First-principles data

DFT (r2SCAN) run on Zr5Ge3N (11-22) (P63/mcm), Ge-terminated, with 2 Zr beneath finished: outward relaxation of surface Ge atoms relative to the slab center = -0.16 Å
PBE0 run on monoclinic ZrO2 (P21/c), La on Zr's site next to Ti on Zr's site finished: acceptor ionization energy (0/−1) = 1.37 eV, (−1/−2) defect level above the top of the valence band = 4.47 eV
hybrid DFT (HSE06) run on BaDy2S4 (Pnma), (100) surface, ending in Ba over S, from the bulk band edges (remark: 4f levels left out) finished: ionisation energy = 4.8 eV
r2SCAN+rVV10 run on tellurium trioxide (C2/m) finished: layer exfoliation energy = 16.6 meV/Å², exfoliation energy = 48 meV atom⁻¹, ionisation energy of the monolayer = 9.63 eV
DFT (r2SCAN) run on Ba2YRu0.5Ir0.5O6 (Fm-3m), randomly mixed alloy finished: formation enthalpy = -2.7 eV atom⁻¹
r2SCAN+rVV10 with HSE06 band edges run on Ra2SrSe3 (P-3m1), radium monovacancy finished: full width at half maximum of the emission band at room temperature for electron capture at charge -1 = 0.36 eV
hybrid DFT (HSE06) run on baddeleyite-type hafnium oxide, defect pair of a calcium atom occupying a hafnium lattice site and a calcium atom occupying a hafnium lattice site (remark: the host may rearrange around Ca_Hf–Ca_Hf(-1)) finished: total magnetic moment in charge state -1 = 1 μB
r2SCAN with HSE06 band edges run on BaSiO3 (P212121), interstitial O, in the growth that favours it most finished: E_f(q = +1, EF = E_VBM) = 1.17 eV, E_f(q = 0, EF = E_VBM) = 2.22 eV, E_f(q = -1, EF = E_VBM) = 5.18 eV
r2SCAN+rVV10 run on C18H18Bi2Br6S4 (P-1) finished: V/N = 15 A^3/atom [experiment: volume = 14.86 Å³/atom (100 K, diffraction)]
r2SCAN+rVV10 with HSE06 band edges run on HgZnSe2 (Pna21), chromium atom occupying a zinc lattice site finished: (+2/+1) defect level above the top of the valence band = 0.22 eV, (+2/+1) defect level below the bottom of the conduction band = 0.85 eV, (+1/0) defect level above the top of the valence band = 0.80 eV, donor ionization energy (+1/0) = 0.27 eV
DFT (r2SCAN) run on Zn(Al0.125Ga0.875)2O4 (Fd-3m), randomly mixed alloy finished: energy of mixing = 2.4 meV atom⁻¹, regular-solution coefficient of the mixing energy = 0.076 eV per shared site, density = 6.00 g/cc, volume expansion relative to Vegard's rule = 0.0 %
DFT (r2SCAN) run on YSc3O (P21/c), (100) surface, ending in Y over Sc finished: outward relaxation of surface Y atoms relative to the slab center = -0.06 Å
hybrid DFT (HSE06) run on quartz (silica) (P3221), defect pair of a sulfur atom occupying an oxygen lattice site and a potassium interstitial (remark: the host may rearrange around S_O–K_i(-1); the host may rearrange around K_i(-1)) finished: association energy for Fermi energy at the conduction band edge (positive if bound) = 0.67 eV
hybrid DFT (HSE06) run on InGaZnO4 (P2/m), Hf on In's site next to interstitial H, an ordered alloy (remark: shallow levels aren't counted) finished: only stable defect charge = 2 e
hybrid DFT (HSE06) run on HfZrO4 (Pc), Al on Hf's site next to Sr on Hf's site, an ordered alloy finished: metastable (−2/−3) defect level above the top of the valence band = 1.54 eV, metastable (−2/−3) defect level below the bottom of the conduction band = 4.04 eV
r2SCAN+rVV10 run on YFeB (P4/nmm) finished: formation enthalpy = -0.3 eV atom⁻¹
r2SCAN with HSE06 band edges run on chalcopyrite ZnGeP2 (I-42d), interstitial Ge finished: zero-phonon line for hole capture in charge state +1 = 1.08 eV, Franck–Condon shift for hole capture at charge +1 = 0.16 eV, average phonon energy for hole capture in charge state +1 = 27 meV, Huang–Rhys factor S (lower bound, hole capture, q = +1) = 6.0, classical barrier for nonradiative hole capture in charge state +1 = 1.28 eV, Eem (radiative h⁺ capture, initial charge +1) = 0.92 eV
r2SCAN with HSE06 band edges run on strontium orthostannate (Cmce), lithium atom occupying a strontium lattice site finished: no. of unpaired electrons for defect charge +1 = 0.00, no. of unpaired electrons for defect charge 0 = 1, no. of unpaired electrons for defect charge -1 = 0.00
r2SCAN+rVV10 run on MgAu2HF11 (P21/c) finished: calculated Eg = 2.5 eV
DFT (r2SCAN) run on Ca2RhPtZn (110) (Imm2), terminated by a half layer of Zn, with Ca beneath finished: outward relaxation of surface Zn atoms relative to the slab center = -0.20 Å
r2SCAN+U+rVV10 run on Mn2Br3Cl (C2/m) finished: V/N = 26 A^3/atom
r2SCAN+rVV10 with HSE06 band edges run on CuAu-I ordered InGaAs2 (P-4m2), antisite arsenic on the gallium sublattice finished: (+2/+1) defect level above the top of the valence band = 0.10 eV, (+2/+1) defect level below the bottom of the conduction band = 0.60 eV, (+1/0) defect level above the top of the valence band = 0.46 eV, donor ionization energy (+1/0) = 0.24 eV
DFT (r2SCAN) run on La4Cu6MnS10 (P-1), (01-1) surface, ending in Cu over S finished: azimuthally averaged tensile surface stress = 0.5 N/m
DFT (r2SCAN) run on Ba(PF6)F (010) (P-1), terminated by a half layer of F, with F beneath, from the bulk band edges finished: ionisation energy = 8.8 eV
DFT (r2SCAN) run on GaAl3O6 (10-11) (R-3), GaO-terminated, with O beneath, from the bulk band edges finished: electron affinity (EA) = 1.4 eV
r2SCAN with HSE06 band edges run on zinc gallium selenide (P-42m), lithium atom occupying a zinc lattice site, at the defect's most favorable μ limit (remark: further charges may be stable) finished: E_f(q = 0, EF = E_VBM) = 0.78 eV, E_f(q = -1, EF = E_VBM) = 1.39 eV
r2SCAN+rVV10 run on platinum disulfide (R-3m), neutral platinum monovacancy, Pt-rich chemical potentials finished: net magnetic moment change Δμ = 0.0 μB
hybrid DFT (HSE06) run on lanarkite-type dilead molybdate (11-1), Pb-terminated, with O beneath, from the bulk band edges finished: electron affinity (EA) = 2.2 eV
CCSD(T) embedded in RPA+ run on diamond-cubic carbon, diffusion of interstitial helium, q = 0 finished: migration energy barrier for 3D percolation = 2.30 eV
DFT (r2SCAN) run on SCBO (001) (I4/mcm), terminated by a half layer of Sr, with Cu2B2O6 beneath, from the bulk band edges finished: ionisation energy = 3.2 eV
r2SCAN+rVV10 with HSE06 band edges run on praseodymium oxybromide (P4/nmm), bromine monovacancy finished: zero-phonon line for hole capture in charge state 0 = 4.10 eV, Franck–Condon shift for hole capture at charge 0 = 0.77 eV, average phonon energy for hole capture in charge state 0 = 36 meV, Huang–Rhys factor S (lower bound, hole capture, q = 0) = 21.4, classical barrier for nonradiative hole capture in charge state 0 = 3.58 eV, Eem (radiative h⁺ capture, initial charge 0) = 3.33 eV
DFT (r2SCAN) run on dysprosium oxysulfate (310) (C2/c), O-terminated, with 4 O beneath, from the bulk band edges (remark: 4f levels left out) finished: ionisation energy = 7.4 eV